Simulation summary

Mn2B in I4/mcm, -3% uniaxial strain along [100] by PBEsol → average volume per atom 8 Å^3/atom [experimental value: unstrained Mn2B (I4/mcm): volume 9.29 Å³/atom (diffraction)]
IrSi4O10 in P4/ncc, same cell size and shape as CoSi4O10 by HSE06+D3 → ⟨d_NN⟩ 1.622 Å, avg. NN distance at the Ir site (4 neighbors) 1.876 Å
zirconium titanium tantalum nitride (Zr4TiTaN6) in Amm2 by PET-OMat-S (machine-learned potential) → average volume per atom 11 Å^3/atom
Zr2HfSTe5 in Cm by r²SCAN+D3(BJ) → cell parameter a 15.03 Å, lattice constant b 3.909 Å, cell length c 9.588 Å, volumetric mass density 6.391 g cm⁻³, ⟨d_NN⟩ 2.769 Å, β (conventional cell) 107.9 °
Ni2TeSe6 in P-31m by PBEsol → heat of formation -0.2 eV atom⁻¹
spinel titanium disulphide, [001]–[110] shear strain: +3.38% by SG4 → reflectance R at λ = 589 nm 41.50 %, refractive index at a wavelength of 589 nm 2.260, extinction coefficient at 589 nm 2.197, refractive index at a wavelength of 193 nm 1.178, extinction coefficient at 193 nm 1.939 [experimental value: unstrained TiS2 (P-3m1): refractive index 3.7]
Ta6CrOsRu4 intermetallic in Immm by r²SCAN+SOC → density of states within about 0.4 eV of the Fermi energy 0.817 states/eV per atom
cesium potassium sulfide (CsK3S2) in P-4m2 by HSE06 → calculated lowest direct bandgap 3.099 eV, hole eff. mass (directional harmonic avg.) 2.189 mₑ
TiMg8Si3S16 in Pm by B3PW91 → calculated energy gap 3.5 eV
AlGa3PSb3 in Pmm2 by LDA (remark: doubtful: it includes the strain energy of another functional's geometry) → heat of formation -0.2 eV atom⁻¹
HfAg2SeO6 in Fm-3m, same cell size and shape as Ag2HfTeO6 by mBJ → electron effective mass m* 0.48 mₑ
SrAgZn intermetallic in P-62m by vdW-DF2 (remark: doubtful: it relaxed to a cell whose proportions differ from the given one's by over 8%) → calculated energy gap 0.0 eV
Cs2SnPbSe6 in P1, -2% biaxial strain in the (001) plane by HSE06 (remark: doubtful: it relaxed to a cell whose proportions differ from the given one's by over 8%) → calculated lowest direct bandgap 1.445 eV, hole eff. mass (directional harmonic avg.) 1.115 mₑ, E_strain 2.221 meV/atom, mean biaxial stress (tension positive) -0.424 GPa
HgK2SiTe4 in I-42m by r2SCAN → heat of formation -0.7 eV atom⁻¹
Ca4P2BrI in R-3m by r2SCAN → heat of formation -1.8 eV atom⁻¹
Fe3Al4 intermetallic in I4/mmm by AM05 → calculated energy gap 0.0 eV